Simulation summary

Ge2SbTe3Cl (R3m, #160) / r2SCAN+rVV10 / atomic volume: 28 A^3/atom
Li2Rh3Ge (R-3m, #166) / r²SCAN / atomic volume: 15 A^3/atom
KGaS2 (R-3m, #166) / r²SCAN / atomic volume: 21 A^3/atom
(H3O)Ge2H2Br (P3m1, #156) / r2SCAN+rVV10 / atomic volume: 15 A^3/atom
Ge3(BO3)2 (R-3c, #167) / r2SCAN+rVV10 / atomic volume: 13 A^3/atom
NaSn2Sb2 (R-3m) / r2SCAN+rVV10 / atomic volume: 30 A^3/atom
ε-In2S3 / HSE / atomic volume: 22 A^3/atom [experiment: volume 21.83 Å³/atom (diffraction)]
Hg(SCN)Cl (Pnma, #62) / r2SCAN+D4 / atomic volume: 22 A^3/atom